* Mg26O25 in R-3: DFT (r2SCAN) bulk modulus 159 GPa
* lithium lanthanum palladium boride (LiLaPd6B) in F-43m: DFT (PBEsol) bulk modulus 141 GPa
* strontium calcium oxide (Sr2CaO3) in P-3m1: r2SCAN+rVV10 bulk modulus 103 GPa
* CoAl (cobalt aluminide) in Imma: DFT (r2SCAN) bulk modulus 157 GPa; vs lab value: CoAl (Pm-3m): bulk modulus = 162 GPa
* Li2GeO3 (lithium metagermanate) in Cmc21: DFT (r2SCAN) bulk modulus 76 GPa
* sodium dysprosium selenide (NaDySe2) in R-3m: r2SCAN+rVV10 bulk modulus 45 GPa
* Ag3LuSb2S6 in R3: r2SCAN+rVV10 bulk modulus 27 GPa
* AgAl3AsPS2 in Pmc21: DFT (r2SCAN) bulk modulus 74 GPa
* intermetallic WRe2Ni9 in P63/mmc: DFT (r2SCAN) bulk modulus 265 GPa
* calcium copper gold germanide (Ca3CuAu6Ge4) in Imm2: DFT (r2SCAN) bulk modulus 87 GPa
* ordered Hg0.125Zn0.875S in P3m1: r2SCAN+rVV10 bulk modulus 78 GPa
* Sc3RuBr4 in Pnma: r2SCAN+rVV10 bulk modulus 23 GPa
* SnSr3Se2S2 in P31: r2SCAN+rVV10 bulk modulus 43 GPa
* intermetallic Fe3CuAl4 in P4/mmm: DFT (r2SCAN) bulk modulus 140 GPa
* titanium nickel boride (TiNiB2) in Cmcm: DFT (r2SCAN) bulk modulus 259 GPa
* Ac3Ge2C12 in P-3m1: r2SCAN+rVV10 bulk modulus 113 GPa